[HSEsol] Ti2MgO4 (Fd-3m), under uniaxial strain of +2% in the [001] direction (remark: without LO-TO splitting): top zone-centre optical mode = 652 cm^-1
[HSE12] Ga3V2 (C2/m) (remark: without LO-TO splitting): top zone-centre optical mode = 305 cm^-1
[PET-OMAD-S (machine-learned potential)] Lu3GeSe2 (Immm) (remark: without LO-TO splitting): top zone-centre optical mode = 183 cm^-1
[DFT (PBEsol)] Bi4Al3In (Cm), constrained to the InAl3Sb4 lattice (remark: without LO-TO splitting): top zone-centre optical mode = 321 cm^-1
[DFT (PBEsol)] Ba2GeS4 (P21/m) (remark: without LO-TO splitting): top zone-centre optical mode = 399 cm^-1
[DFT (r2SCAN)] RbIBr2 (P63/mmc) (remark: without LO-TO splitting): top zone-centre optical mode = 203 cm^-1
[PET-MAD-S 1.6 (machine-learned potential)] Y6WO12 (R-3), +2.4% uniaxial strain along [0001], other dimensions held (remark: without LO-TO splitting): top zone-centre optical mode = 768 cm^-1
[PET-OMat-S (machine-learned potential)] HfYB4 (P6/mmm) (remark: without LO-TO splitting): top zone-centre optical mode = 747 cm^-1
[DFT (PBEsol)] Pd2SrSb (R-3m) (remark: without LO-TO splitting): top zone-centre optical mode = 190 cm^-1
[PET-OMat-S (machine-learned potential)] NiTiB4 (Cmmm) (remark: without LO-TO splitting): top zone-centre optical mode = 1054 cm^-1
[DFT (r2SCAN)] Ga4InP2As3 (R3m), under 3 GPa pressure (remark: without LO-TO splitting): top zone-centre optical mode = 391 cm^-1
[MACE-MPA-0 (machine-learned potential)] fluorite-type NiSi2, biaxial ε∥ = +1.2%, (111) plane (remark: without LO-TO splitting): top zone-centre optical mode = 275 cm^-1
[hybrid DFT (HSE06)] CuPt2Mg3 (P4/mmm) (remark: without LO-TO splitting): top zone-centre optical mode = 320 cm^-1
[DFT (PBEsol)] MgO (P63/m) (remark: without LO-TO splitting): top zone-centre optical mode = 671 cm^-1; vs experiment: MgO (rocksalt, Fm-3m): highest zone-centre phonon = 396.5 cm⁻¹ (single crystal, 295 K, infrared reflectance)
[PET-OMat-S (machine-learned potential)] Nb5VMo2 (C2), -4.5% uniaxial strain along [100] (remark: without LO-TO splitting): top zone-centre optical mode = 260 cm^-1
[DFT (PBEsol)] Ga2Pt2ScSr (P-3m1) (remark: without LO-TO splitting): top zone-centre optical mode = 235 cm^-1